Simulation summary

| formula | space group | case | theory | volume [A^3/atom] | experiment |
|---|---|---|---|---|---|
| orthorhombic GeF2 | #19 | under biaxial strain of -1.5% in the (100) plane | rev-vdW-DF2 | 15.8 | unstrained GeF2 (P212121): volume = 16.73 Å³/atom (diffraction) |
| monoclinic Sn2GeSi3N8 | #5 | under biaxial strain of +0.8% in the (001) plane | PET-OMat-S (machine-learned potential) | 11.9 | - |